First-principles data

zinc-blende SiGe (F-43m) by DFT-r2SCAN -> calculated band gap 0.78 eV; vs experiment: Si0.5Ge0.5 (alloy, amorphous): optical gap 1.43 eV (film, hydrogenated a-Si,Ge:H, about 50 at.% Ge, magnetron sputtered, Tauc plot)
GaInN2 (R-3m), -3.6% biaxial strain in the (0001) plane by DFT-PBEsol -> calculated band gap 0.66 eV; vs experiment: In0.5Ga0.5N (alloy, wurtzite, P63mc): band gap 1.75 eV (film, 295 K, optical absorption)
VRu2TaO8 (Cmm2) by DFT-PBEsol -> calculated band gap 0.00 eV
S (P3121) by DFT-HSE06 -> calculated band gap 2.94 eV; vs experiment: S (Fddd): band gap 2.6 eV (300 K)
MgCd2Zn2S5 (R3m) by DFT-PBE -> calculated band gap 1.43 eV
ordered WSe0.25Te1.75 (P3m1), -2% isotropic strain within the (0001) plane by HSE06@PBE -> calculated band gap 1.00 eV
Ge3SiO8 (P2/m) by DFT-PBE -> calculated band gap 1.85 eV
CdPbS2 (Pmmn) by AM05 -> calculated band gap 0.63 eV
Cs2SnI6 double perovskite by DFT-HSE06 -> calculated band gap 0.71 eV
GaP, 2D form by DFT-HSE06 -> calculated band gap 2.23 eV
α-Ga4GeO8 by HSE06@PBE -> calculated band gap 4.08 eV
NaLiO (P63/mmc) by PBE0@PBE -> calculated band gap 5.11 eV
Hf3SnO8 (Amm2) by HSEsol -> calculated band gap 4.53 eV
ordered Sn0.5Ge0.5O2 (Cmmm) by GW (G₀W₀@PBE) -> calculated band gap 1.93 eV
HfGeSi2O8 (I-4m2), +2% isotropic strain within the (110) plane by MS2 -> calculated band gap 1.66 eV
Bi2MnFeO6 (P4/mmm), under 8 GPa pressure by PW91 -> calculated band gap 0.00 eV
Pt3Au5 (P4mm) by DFT-r2SCAN -> calculated band gap 0.00 eV
ZrSnO4 (Cmmm), -3% biaxial strain in the (010) plane, other dimensions held by GW (G₀W₀@LDA) -> calculated band gap 4.51 eV
ordered Cd0.75Zn0.25S (Cm) by GLLB-SC -> calculated band gap 2.60 eV
Na (I4/mmm) by DFT-r2SCAN -> calculated band gap 0.00 eV; vs experiment: Na (phase not stated): band gap 0 eV (a metal, no gap)
Al2Sn2O7 (C2/m) by DFT (LDA) -> calculated band gap 1.66 eV
KSrIn3P4 (P-43m) by GW (G₀W₀@PBE) -> calculated band gap 0.67 eV
NaGaSSe, 2D form by PBE+SOC -> calculated band gap 0.00 eV
CuGaO2 (P3m1) by HSEsol -> calculated band gap 0.00 eV; vs experiment: CuGaO2 (phase not stated): optical gap 3.6 eV (direct absorption edge, at F and L points)
K4ZrCO6 (C2), with the lattice vectors of K4TiCO6 by B3LYP -> calculated band gap 5.30 eV
CdI2-type SnSe2 by rev-vdW-DF2 -> calculated band gap 0.29 eV; vs experiment: band gap 1.2 eV (300 K, optical absorption)
ordered Zr0.5Ti0.5O2 (Cmmm), (100) plane strained biaxially by +1.6%, remaining dimensions unchanged by DFT (LDA) -> calculated band gap 2.00 eV; vs experiment: unstrained Zr0.5Ti0.5O2 (alloy, Pbcn): band gap 3.65 eV (diffuse reflectance at room temperature)
MoSeTe (P63mc), -1% biaxial strain in the (0001) plane by DFT-PBE -> calculated band gap 0.59 eV
ordered Mg0.25Zn0.75S (P3m1), +2% isotropic strain within the (0001) plane by HSEsol -> calculated band gap 3.36 eV; vs experiment: Mg0.25Zn0.75S (alloy, P63mc): band gap 3.95 eV (film, 300 K, optical transmission)
ordered Al0.25Ga0.75P (P-43m), -2.4% isotropic strain within the (001) plane by HSE06@PBE -> calculated band gap 2.00 eV
ZrC (P63mc), started as P63mc (form 1) by PBE0@PBE -> calculated band gap 1.80 eV
PbBiO2Cl (Cmcm), applied [010]–[001] shear of +2.25% by DFT-HSE06 -> calculated band gap 3.10 eV; vs experiment: PbBiO2Cl (Cmcm): optical gap 2.45 eV (at an unstated temperature, by diffuse reflectance, on a powder)